DFT results

zirconium disulfide (ZrS2), two-dimensional (2D) nanosheet | PBE+rVV10L | ionization energy 6.39 eV
Pb4GeCSn2 in P3m1, trigonal, 1/1 superlattice | PET-OMAD-S (machine-learned potential) | bulk modulus 38 GPa
wurtzite aluminum nitride | DFT-PBEsol | volume 10.5 Å³/atom; vs measured: volume 10.43 Å³/atom (diffraction)
HfZrTi2Si2Ge2 in Pm, monoclinic, 1/1 superlattice | revTPSS (remark: doubtful: it includes the strain energy of another functional's geometry) | formation energy -0.88 eV/atom
iron(II) bromide (FeBr2), two-dimensional (2D) nanosheet, untwisted bilayer, Br over a subsurface Br site of the other layer | r2SCAN+rVV10 | lattice constant a 3.701 Å | mean distance to the nearest neighbour 2.605 Å | height between the outermost atoms 9.232 Å | spacing of the two layers' centres 6.251 Å
Ta2NbCrP4 in Pmn21, 2 + 2 superlattice | DFT-PBE | formation energy -0.79 eV/atom
WRe3 in P-6m2, hexagonal | DFT (LDA) | computed band gap 0.00 eV
Cu2OSe in C2, monoclinic | RPBE (remark: doubtful: it includes the strain energy of another functional's geometry) | formation energy -0.14 eV/atom
LaThZn4 in Pmma, orthorhombic, 2/2 superlattice | MACE-MPA-0 (machine-learned potential) | shear modulus (Hill average) 28.57 GPa | Young's modulus (Hill average) 72.52 GPa | Poisson's ratio (Hill average) 0.269 | longitudinal speed of sound in a polycrystal 3.380 km/s | transverse speed of sound in a polycrystal 1.899 km/s | elastic Debye temperature 224.2 K
K2SnGeSb2 in P3m1, 2 + 2 superlattice | DFT-PBEsol | shear modulus (Hill average) 15.05 GPa | Young's modulus (Hill average) 37.68 GPa | Poisson's ratio (Hill average) 0.252 | longitudinal speed of sound in a polycrystal 3.278 km/s | transverse speed of sound in a polycrystal 1.888 km/s | elastic Debye temperature 193.4 K
HfCo2 in Fd-3m | DFT-PBEsol | density of states within about 0.4 eV of the Fermi level 1.313 states/eV per atom
Ti2GaC MAX phase | RPBE (remark: doubtful: it includes the strain energy of another functional's geometry) | formation energy -0.76 eV/atom